hexagonal WMoSe2Te2 [No. 187] (+2.4% isotropic strain within the (0001) plane) was studied in rev-vdW-DF2, where its volume equals 24 A^3/atom.

Hf [Im-3m] was studied in DFT-LDA, where its volume equals 20 A^3/atom. Measurements on Hf (P63/mmc) find a volume of 22.38 Å³/atom (diffraction).

monoclinic HfS3 [No. 11] was studied in PBE+D3(BJ), where its volume equals 20 A^3/atom.

Within PET-OMAD-S (machine-learned potential), rutile GeO2 [P42/mnm] (-0.5% biaxial strain in the (001) plane) is found to have a volume of 9 A^3/atom. Experimentally, unstrained GeO2 (P42/mnm) has a volume of 9.26 Å³/atom (diffraction).